Computed values

compound & symmetry & theory & result & observed \\
\hline
Hf2Zr3Pt3B & P63/mcm, hexagonal & r2SCAN+rVV10 & density 12.76 g/cm³; energy above competing phases 59 meV/atom; cohesive energy 7.16 eV/atom; states at Fermi level 0.77 per eV per atom & - \\
La2Ir2In & P4/mbm, tetragonal & r²SCAN & shear modulus 30 GPa; Young's modulus 81 GPa & - \\
BaAlSn & P3m1, trigonal & r²SCAN & net magnetic moment 0.00 μB/atom & - \\
gallium(II) bromide & Pnna, orthorhombic & DD-r2SCANH with spin-orbit coupling & calculated band gap 4.66 eV & - \\
InGaCm2O6 & P21/c & r²SCAN & shear modulus 72 GPa; Young's modulus 190 GPa & - \\
LiMgPdSn-type MnFeCoSi & - & r2SCAN+rVV10 & largest atomic moment 2.80 μB; magnetisation 1.09 T; size of the spin polarisation at Fermi level 99 %; lead of parallel spins over the best other order 65 meV per magnetic atom & ordered moment = 2.22 μB (polycrystal, for Mn, 295 K, XMCD sum rules), saturation moment per atom = 0.925 μB (quaternary Heusler, Y-type (LiMgPdSn)) \\
FeO & Pnma & r2SCAN+U & density 5.08 g/cm³ & FeO (cubic, Fm-3m): density = 6 g/cm³ (298 K) \\
Na2CaHg3Tl3 & P63/mcm & r²SCAN & volume 26.4 Å³/atom & - \\